Calculated properties

LaGdV2O6 (space group P4/mmm) (at 4 GPa) was studied in r2SCAN meta-GGA (remark: not the ground state), where its max. atomic spin moment m_s equals 6.963 Bohr magnetons.
Within DFT (PBEsol), In3AgSn (space group Cm) is found to have a density of 7.988 g/cm³, an average nearest-neighbor distance of 3.032 Å, a lattice constant a of 5.734 Å, a lattice constant b of 3.371 Å, a c-axis length of 12.37 Å and a conventional unit cell angle β of 96.86 degrees.
Li13Sn5 (space group P-3m1) was studied in r2SCAN meta-GGA, where its atomic volume equals 18.0 A^3/atom. Experimentally, it has a volume of 18.20 Å³/atom (diffraction).
Within r2SCAN meta-GGA, Sc2TaVO8 (space group I-4) (-3% biaxial strain in the (001) plane) is found to have a half-trace of the in-plane stress tensor (compression negative) of -13.92 GPa.
LiAgSe (space group P21) was studied in PET-OMat-S+D3(BJ) (machine-learned potential) (remark: doubtful), where its atomic volume equals 17.8 A^3/atom.
Within r2SCAN meta-GGA, PbSc2B2O7 (space group R32) (-1% uniaxial strain along [0001]) is found to have an avg. transverse strain ε_T of 0.354 %.
RuNi2Cu2 (space group I4/mmm) was studied in PET-OMat-S (machine-learned potential), where its formation enthalpy equals 0.18 eV/atom.
CaTaO3 (space group Pm-3m) was studied in DFT (PBEsol) (remark: without LO-TO splitting), where its maximum zone-center phonon frequency (no LO-TO splitting) equals 684 cm^-1.
A nanosheet of aluminium nitride was studied in HSE06@PBE, where its E_vac − E_CBM equals 2.17 eV.
Al3Nb3C4 (space group P-3m1) (at 5 GPa) was studied in DFT (PBEsol), where its density of states within about 0.2 eV of the Fermi energy equals 0.650 states/eV per atom.
LiAlSn2O6 (space group P4/mmm) was studied in r2SCAN meta-GGA, where its atomic volume equals 12.4 A^3/atom.
Within HSE03, a sheet of Ga2Te2ClI (+3% biaxial strain in its plane) is found to have a calculated band-gap energy of 2.33 eV.
orthorhombic tin(II) selenide (space group Pnma) (under +1.2% shear between [001] and [100]) was studied in rVV10, where its E_strained − E_unstrained equals 0.153 meV atom⁻¹ and its shear stress τ equals 0.140 GPa.
CdFeSTe (space group Pmmm) was studied in r2SCAN meta-GGA, where its total magnetic moment per atom equals 0.00 μB/atom.
lithium aluminum disulfide (space group P3m1) ((0001) biaxial strain, ε_∥ = +3%, ε_⊥ = 0) was studied in DFT (PBEsol), where its average nearest-neighbor distance equals 2.256 Å, its shortest bond length from S to its first coordination sphere equals 2.139 Å and its maximum first-shell bond length around sulfur equals 2.657 Å.
MgGaAlSe4 (space group I-4) (at 1 GPa) was studied in r2SCAN meta-GGA, where its atomic volume equals 25.0 A^3/atom.
Within RPBE, SrSi2 (space group P-3m1) is found to have a density of states within about 0.2 eV of the Fermi energy of 0.193 states/eV per atom and a ⟨v_F⟩ of 6.040 10⁵ m/s.
Within r2SCAN meta-GGA, lutetium orthoaluminate (space group Imma) (under +4.5% shear between [100] and [010]) is found to have a conduction-band effective mass of 0.76 mₑ.
Al2InN3 (space group Cmc2_1) (+1.5% isotropic strain within the (001) plane) was studied in DFT (PBE), where its lowest zone-centre optic mode frequency (negative when imaginary) equals 126.1 cm^-1.
stannite copper manganese tin sulfide (space group I-42m) was studied in PBE+U, where its max. atomic spin moment m_s equals 4.393 Bohr magnetons. When it is measured, the ordered moment is 4.28 μB (single crystal, for Mn, 2 K, single-crystal neutron diffraction).
Within PET-MAD-S 1.6 (machine-learned potential), PtNiGeSi (space group Pm) (-2.4% isotropic strain within the (001) plane) is found to have an atomic volume of 13.9 A^3/atom.
Within DFT (PBEsol), Ba2PrSbO6 (space group Fm-3m) (+2.4% biaxial strain in the (110) plane) (remark: doubtful: the average over energy may be far from the value at the Fermi level itself, and can even change the other way) is found to have a density of states within about 0.2 eV of the Fermi energy of 0.578 states/eV per atom.
Within DFT (PBE), FeB-type titanium monosilicide (space group Pnma) (uniaxial strain ε = +3% along [001]) is found to have a lowest zone-centre optic mode frequency (negative when imaginary) of 157.4 cm^-1.
Within HSE06@PBE, In2GeSiO7 (space group Cm) (-3% uniaxial strain along [100], other dimensions held) is found to have a calculated band-gap energy of 4.39 eV.